Calculated properties

Compound, Symmetry, System, Functional, Remark, Result, measured
BiSb3Se3Te3, R3m, "-2.25% biaxial strain in the (001) plane, other dimensions held", r2SCAN+D3(BJ), -, mean nearest-neighbour distance 2.931 angstrom; minimum distance from Bi to its nearest neighbors 3.000 angstrom; longest center-to-vertex distance in the Bi coordination polyhedron 3.054 angstrom, -
orthorhombic Ta₂Nb₃CN₄, "Amm2, orthorhombic", -, PET-OMat-S (machine-learned potential), -, lowest zone-center optical phonon frequency (negative if imaginary) 100.4 1/cm, -
ordered TiS₀.₅Se₁.₅, -, two-dimensional crystal, r2SCAN+rVV10, -, electronic DOS in a window of about ±0.2 eV centered on the Fermi energy 0.203 states/eV per atom, -
tetragonal ordered Ta₀.₅Nb₀.₅Se₄, "P422, tetragonal", -, PBE, -, ΔE_f -0.52 eV per atom, -
TiTaC, P3m1, -, RPBE, doubtful: it includes the strain energy of another functional's geometry, ΔE_f -0.61 eV per atom, -
rhombohedral ordered Ga₀.₈Al₀.₂As, "R3m, rhombohedral", -, GFN1-xTB (tight binding), -, Debye temperature from elastic constants 285.5 K, -
spinel MgNi₂O₄, -, "AFM, alternating (001) planes", PBEsol, -, electronic DOS in a window of about ±0.4 eV centered on the Fermi energy 0.584 states/eV per atom; largest local spin magnetic moment μ_spin 0.729 Bohr magnetons; energy with respect to the ferromagnetically initialized state 28.42 meV per Ni atom, -
cubic Ag2O, Pn-3m, +0.8% uniaxial strain along [110], PBE, -, volume per atom 18.6 Å³ per atom, unstrained Ag2O (Pn-3m): volume = 17.50 Å³/atom (diffraction)
fluorite-type SiO₂, "Fm-3m, cubic", -, LDA, without LO-TO splitting, top zone-centre optical mode 616 1/cm, "SiO2 (rutile (stishovite), P42/mnm): highest zone-centre phonon = 967 cm⁻¹ (Raman scattering)"
tetragonal LiFeF₄, "I4₁/amd, tetragonal", -, PBE0, not the ground state, calculated E_gap 5.11 eV, -
orthorhombic Ga, "Cmce, orthorhombic", -3.6% biaxial (001) strain at constant perpendicular cell length, RPBE+D3, -, electronic DOS in a window of about ±0.2 eV centered on the Fermi energy 0.198 states/eV per atom; strain energy per atom 25.42 meV per atom; mean biaxial stress (tension positive) -5.717 GPa, -
orthorhombic Ag₆GaSb, "Pmm2, orthorhombic", -1.5% strain applied along the [100] axis, PBE+D4, -, electronic DOS in a window of about ±0.2 eV centered on the Fermi energy 0.293 states/eV per atom, -
orthorhombic CoCu₃, "Pmmm, orthorhombic", +3% biaxial (001) strain at constant perpendicular cell length, PBEsol, -, electronic DOS in a window of about ±0.2 eV centered on the Fermi energy 0.924 states/eV per atom; mean carrier speed at the Fermi energy 2.871 10⁵ m/s; spin polarization P close to the Fermi level -65.13 %; largest local spin magnetic moment μ_spin 1.529 Bohr magnetons; mean biaxial stress (tension positive) 10.82 GPa, -
monoclinic Lu₂TaNbO₈, "P2, monoclinic", under biaxial strain of +2.4% in the (010) plane, MACE-MPA-0 (machine-learned potential), -, strain energy per atom 11.97 meV per atom; mean biaxial stress (tension positive) 6.233 GPa, -
WC, P63mc, -, PET-OMat-S (machine-learned potential), -, lowest zone-center optical phonon frequency (negative if imaginary) 16.81 1/cm, -
zinc-blende CdTe, F-43m, -2.4% uniaxial strain along [110], PET-OMat-S+D3(BJ) (machine-learned potential), -, volume per atom 34.5 Å³ per atom, unstrained CdTe (F-43m): volume = 34.01 Å³/atom (diffraction)